Crystal	Space group	Case	Functional	Remark	Result	lab value
monoclinic Re2NbHf	No. 12	-	r²SCAN	-	density of states N(E) averaged over approximately EF ± 0.2 eV 0.498 states/eV per atom; average vF 6.353 10⁵ m/s	-
AlB2N3	C2/m	at 0.5 GPa	rev-vdW-DF2	-	theoretical energy gap 2.9 eV	-
trigonal Al3P2Sb	No. 156	-	PET-OMAD-S (machine-learned potential)	-	volume 23 Å³ per atom	-
B2 CoTi	-	-	LAK	doubtful: it includes the strain energy of another functional's geometry	structural energy difference relative to the P-6m2 form -671.5 meV per atom	-
trigonal Cd4Pb2Se3Te3	No. 156	-	GGA-PBEsol	-	volume 34 Å³ per atom	-
tetragonal AlNb	No. 123	-	MACE-MPA-0 (machine-learned potential)	-	incompressibility 191 GPa	-
orthorhombic HfGe2SiO8	No. 47	-	SevenNet-l3i5 (machine-learned potential)	-	volume 10 Å³ per atom	-
CoSbS	P213	-2.4% biaxial strain in the (001) plane, other dimensions held	GGA-PBEsol	-	average distance from each atom to its closest neighbor 2.303 Å; shortest S nearest-neighbour distance 2.230 Å; maximum distance from S to its first-shell neighbors 2.500 Å	-
monoclinic AlIn4SbPAs5	No. 8	-	PET-MAD-S 1.6 (machine-learned potential)	-	volume 28 Å³ per atom	-
alpha-quartz silicon(IV) oxide	-	-	rigid-ion Morse (force field)	-	volume 13 Å³ per atom	volume = 12.62 Å³/atom (diffraction)
hexagonal ordered Ta0.25Nb0.75C	No. 187	(0001) biaxial strain, ε∥ = +2.4%, ε⊥ = 0	GGA-PBE	-	⟨σ∥⟩ (tension positive) 12.03 GPa	-
GdFe2	F-43m	-	GGA-PBEsol	-	volume 15 Å³ per atom	-
hexagonal scandium monoarsenide	No. 194	NiAs-type before relaxation	GGA-PBE	-	density of states N(E) averaged over approximately EF ± 0.2 eV 0.183 states/eV per atom	-
rhombohedral Sn2NaAs2	No. 166	-	GGA-PBEsol	-	cell parameter a 4.007 Å; cell parameter along the c axis 27.46 Å; mass density 5.351 g/cm3; average distance from each atom to its closest neighbor 2.764 Å	a = 4.004, c = 27.594 Å (trigonal layered, SnAs bilayers, hexagonal setting, powder XRD)
A-type Y2O3	P-3m1	-	HSE06@PBE	-	theoretical energy gap 6.0 eV	Y2O3 (Ia-3): band gap = 5.6 eV (approximate value)
germanium-IV	-	at 8 GPa	rSCAN	-	volume 19 Å³ per atom	Ge (Fd-3m) at ambient pressure: volume = 22.64 Å³/atom (298 K, diffraction)
hexagonal SiTa	No. 194	-	GGA-PBEsol	-	density of states N(E) averaged over approximately EF ± 0.2 eV 0.455 states/eV per atom; average vF 5.487 10⁵ m/s	-
cubic rubidium calcium trifluoride	No. 221	-	GGA-PBEsol	without LO-TO splitting	highest-frequency Γ mode without LO–TO splitting 408 1/cm	-
trigonal ordered Si0.5Ge0.5	No. 156	-	GGA-PBE	doubtful: it includes the strain energy of another functional's geometry	formation enthalpy 0.0 eV atom⁻¹	-
orthorhombic Al4Cu2NiPt	No. 47	(001) biaxial strain, ε∥ = +2%, ε⊥ = 0	GGA-PBE	-	density of states N(E) averaged over approximately EF ± 0.2 eV 0.251 states/eV per atom; energy relative to the unstrained structure 9.372 meV per atom; ⟨σ∥⟩ (tension positive) 5.287 GPa	-
rock-salt cadmium(II) telluride	-	-	LDA	-	volume 27 Å³ per atom	CdTe (F-43m): volume = 34.01 Å³/atom (diffraction)
Au4In7Sb	Amm2	at 2 GPa	PET-OMAD-S (machine-learned potential)	-	volume 23 Å³ per atom	-
orthorhombic HfSn2SiO8	No. 35	-	GGA-PBEsol	-	mass density 7.124 g/cm3; average distance from each atom to its closest neighbor 1.912 Å; cell parameter a 6.561 Å; cell parameter along the b axis 6.581 Å; cell parameter along the c axis 6.175 Å; mean distance d_avg of the 6 nearest atoms from the Hf site 2.068 Å	-
Ti2Si2S4TeSe3	-	two-dimensional (2D) nanosheet, in the Sn2Si2S4TeSe3 lattice	GGA-PBE	doubtful: a control may not isolate what it is meant to, or may not be quite as described	density of states N(E) averaged over approximately EF ± 0.2 eV 0.185 states/eV per atom	-